- NiPd (P-3m1): MACE-MPA-0 (machine-learned potential) B_0 173 GPa
- zinc-blende cadmium monosulfide: r²SCAN average volume per atom 25.5 Å³ per atom; vs observed: volume 24.81 Å³/atom (diffraction)
- NaYSeS (Cm): GGA-PBEsol ε_s 13.9
- Ti2Al2CN (Imm2), (010) surface, 4.2 Å film: GGA-PBEsol theoretical band gap E_g 0.00 eV